Calculated properties

[RPA@r2SCAN] NaLi₂MoO₄ (I4̄2m): heat of formation = -2.04 eV per atom
[MACE-MPA-0 (machine-learned potential)] Fe₂Co₃Sn (P3̄m1): bulk modulus = 192 GPa
[HSE06] Mn₃ZnC₂ (P6₃/mmc), in the ferromagnetic phase: net magnetic moment μ = 1.45 μB/atom
[HSE06+D3(BJ)] C5H5N3O (P-1): atomic volume = 9.6 Å³ per atom; vs lab value: volume = 9.62 Å³/atom (122 K, diffraction)
[GW (G₀W₀@r2SCAN)] BaLi₄Sb₂ (R3̄m): theoretical Eg = 1.28 eV
[PBEsol] CsTlIn₂ICl₃ (Cm): direction-averaged hole mass mh (harmonic mean) = 0.972 m_e, maximum zone-centre vibrational frequency of the computational cell = 189.2 1/cm, energy relative to the Pm ordering = -11.44 meV per atom
[r2SCAN+D3(BJ)] strontium superoxide (P2/m): ρ = 3.445 g/cc, nearest-neighbor distance averaged over all atoms = 1.605 angstrom, a = 3.448 angstrom, unit cell dimension b = 3.493 angstrom, conventional-cell β = 94.95 deg, average distance from the Sr site to its 10 nearest neighbors = 2.582 angstrom
[PBEsol] SbAsTe₃ (Pm), Pm atomic arrangement with 67% mixed pairs: theoretical Eg = 0.16 eV
[HSE06+BSE] AlB₄N₅ (I4̄m2), -1.5% equibiaxial strain in (100), other strain components zero: binding energy Eb of the lowest-energy direct exciton = 0.381 eV, BSE refractive index at 589 nm = 2.142
[M06-2X] wadsleyite (dimagnesium silicate), ε_biax = +2.4% in the (001) plane: theoretical minimum direct band gap = 9.653 eV; vs lab value: unstrained Mg2SiO4 (forsterite, Pnma): band gap = 8.4 eV (single crystal)
[RS-DDH] SiO2 (P6322), -2.4% uniaxial strain along [0001]: theoretical minimum direct band gap = 9.965 eV; vs lab value: unstrained SiO2 (P42/mnm): optical gap = 8.75 eV (single crystal, 290 K, optical absorption threshold)
[PBEsol] RbSbV₂O₆ (I4̄2m) (remark: doubtful): heat of formation = -1.94 eV per atom